Computed values

Compound	Space group	Case	Functional	Remark	Result	lab value
BaSnS3	C2/m, no. 12	-	r2SCAN	doubtful	hole mass (harmonic mean over directions) 0.646 m_e	-
Ba2Pb2As2O	I4/mmm, no. 139	-	MACE-MPA-0 (machine-learned potential)	-	lowest optical phonon at the zone centre (negative if imaginary) -66.01 cm⁻¹	-
MnPtF6	R-3, no. 148	under uniaxial strain of +2% in the [11-20] direction	HISS	-	calculated band gap 4.95 eV	-
HgZnSe2	I-42d, no. 122	-	HSE06	-	calculated smallest direct gap 0.960 eV; hole mass (harmonic mean over directions) 0.222 m_e	-
Lu3InN	Pm-3m, no. 221	using the Sc3InN cell parameters	r2SCAN	-	resistivity at 300 K 17.0 μΩ cm	-
Cs2SrCaCl6	Fm-3m	-	PBEsol	-	Poisson's ratio (Hill average) 0.295; longitudinal speed of sound in a polycrystal 3.664 km/s; transverse speed of sound in a polycrystal 1.977 km/s; elastic Debye temperature 205.0 K	-
diamond cubic Si	-	-	optB86b-vdW	-	volume 20.3 Å³/atom	volume = 20.02 Å³/atom (diffraction)
Ca2Pd4SiGeAs2	Amm2, no. 38	-	SevenNet-0 (machine-learned potential)	-	volume 18.9 Å³/atom	-
Ga4InAl2N7	R3m, no. 160	-	LDA	-	calculated smallest direct gap 1.488 eV	-
CuZn2AlS4	I-42m, no. 121	-	r2SCAN	-	lowest optical phonon at the zone centre (negative if imaginary) 86.85 cm⁻¹; mean lattice thermal conductivity at 300 K 12.14 W/(m K); lattice thermal conductivity across the c axis at 300 K 11.99 W/(m K); lattice thermal conductivity along the c axis at 300 K 12.43 W/(m K); mean lattice thermal conductivity at 300 K with a single isotope of each element 12.30 W/(m K)	-
AgCu	P4/nmm	-	HSE06	doubtful: it includes the strain energy of another functional's geometry	formation energy 0.05 eV/atom	-
CoMn3Ni4	P4/mmm, no. 123	under uniaxial strain of +2.4% in the [110] direction	BLYP	not the ground state	magnetic moment 0.98 μB/atom	-
Ga2AlP2Sb	Cm, no. 8	-	r2SCAN	-	density 4.229 g/cm³; mean distance to the nearest neighbour 2.408 Å; lattice constant a 13.31 Å; lattice constant b 4.018 Å; lattice constant c 5.678 Å; β of the conventional cell 115.1 °	-
LaZrPd2Ge2	P-3m1, no. 164	using the LaZrNi2Ge2 cell parameters	PBEsol	-	lowest optical phonon at the zone centre (negative if imaginary) -77.28 cm⁻¹	-
AgGa2Ge	P4/mmm, no. 123	-	rVV10	-	density of states within about 0.2 eV of the Fermi level 0.360 states/eV per atom	-
MgAgAl4	C2/m, no. 12	+2.4% biaxial strain in (001), no Poisson relaxation	PET-OMat-S (machine-learned potential)	-	lowest optical phonon at the zone centre (negative if imaginary) 64.90 cm⁻¹	-
BeZnSi2As4	I-42m, no. 121	-	MS0	doubtful: it includes the strain energy of another functional's geometry	formation energy -0.22 eV/atom	-
LuTiAl6	P-6m2, no. 187	-	r2SCAN	-	formation energy -0.36 eV/atom	-
N2S3O2	C2/c, no. 15	at 8 GPa	r2SCAN+D3(BJ)	without LO-TO splitting	highest zone-center phonon 1207 cm-1	-
Sr3PbO4	Pm-3m, no. 221	-	PBEsol	-	elastic constant C44 47.48 GPa; Poisson's ratio (Hill average) 0.264; longitudinal speed of sound in a polycrystal 5.064 km/s; transverse speed of sound in a polycrystal 2.869 km/s; elastic Debye temperature 370.1 K	-
CaPd2As2P2	Immm, no. 71	-	HISS	-	density of states within about 0.4 eV of the Fermi level 0.103 states/eV per atom; highest zone-centre vibration of the computed cell 462.7 cm⁻¹	-
Zr2RhGe	P2_1/m, no. 11	-	HSEsol	-	density of states within about 0.2 eV of the Fermi level 0.555 states/eV per atom	-
NbVF6	I4/mmm, no. 139	+4.5% biaxial strain in (001), no Poisson relaxation	r2SCAN	-	highest zone-centre vibration of the computed cell 569.1 cm⁻¹; largest spin moment on one atom 2.333 μB; energy relative to the unstrained cell 44.60 meV/atom; mean in-plane stress, positive in tension 8.465 GPa	-
TiMnGa	I4mm	-	r2SCAN	-	elastic constant C33 227.4 GPa; elastic constant C44 104.2 GPa; Poisson's ratio (Hill average) 0.271; longitudinal speed of sound in a polycrystal 6.437 km/s; transverse speed of sound in a polycrystal 3.607 km/s; elastic Debye temperature 501.5 K	-